With PET-OMat-S (machine-learned potential), we obtain for LuPO₄ in P6₂22 an average volume per atom of 14 Å³ per atom. As measured, LuPO4 (I41/amd) has a volume of 11.40 Å³/atom (diffraction).